Simulation summary

Mo₃Ni (space group Pm-3m) / DFT-LDA / elastic stiffness coefficient c44 156.9 GPa / isotropic Poisson ratio (VRH) 0.351 / longitudinal sound speed in the polycrystalline material 6.197 km/s / vt (polycrystal) 2.973 km/s / Debye temperature (elastic) 415.6 K
MgZnO₂ (space group Cm) / rigid-ion Morse (force field) / ΔE_mix vs. P63mc ZnO and P63mc MgO 0.173 meV per atom
NaSbF₆ (space group Fm-3m), +1.5% uniaxial strain along [111] / DFT-LDA / E(ε) − E(0) 0.056 meV per atom / uniaxial normal stress (compression negative) 0.106 GPa
K (space group Im-3m), -1% uniaxial strain along [110] / GGA-PBEsol / room-temperature resistivity 6.2 micro-ohm cm [measured: unstrained K (Im-3m): resistivity 6.1 μΩ cm (273 K, electrical conductivity)]
Al3BP4 (space group P-43m) / PET-OMAD-S (machine-learned potential) / longitudinal sound speed in the polycrystalline material 8.142 km/s / vt (polycrystal) 4.541 km/s / Debye temperature (elastic) 574.5 K
ScAgSe₂ (space group P-3m1), +1.5% biaxial strain in the (0001) plane / rev-vdW-DF2 / average volume per atom 22.1 Å3/atom
wurtzite ZnS (space group P6₃mc), -1% uniaxial strain along [0001] / GGA-PBEsol / isotropic shear modulus μ (Hill approximation) 33.63 GPa / polycrystalline Young's modulus (Hill) 88.59 GPa / elastic stiffness coefficient c11 127.4 GPa / elastic stiffness coefficient c12 61.79 GPa / elastic stiffness coefficient c13 49.46 GPa [measured: unstrained ZnS (P63mc): shear modulus 33.3 GPa (single crystal), Young's modulus 87.3 GPa (single crystal), C12 66.3 GPa, C13 50.9 GPa; unstrained ZnS (wurtzite (2H), P63mc): C11 124 GPa (single crystal, 298 K)]
rock-salt TaC / GGA-PBE (remark: doubtful) / N(E) within ~0.4 eV of EF 0.316 states/eV per atom
InScN₂ (space group R3m) / DFT-LDA / calculated minimum direct energy gap 1.459 eV
Ta₂Si (space group I4/mcm) / GGA-PBEsol / average volume per atom 15.8 Å3/atom
Zn2SSe (space group P3m1) / revPBE+D3(BJ) / calculated electronic band gap 1.70 eV
antifluorite Na₂Se, at 1 GPa / vdW-DF (remark: doubtful) / harmonic mean of the directional hole effective masses 0.843 m₀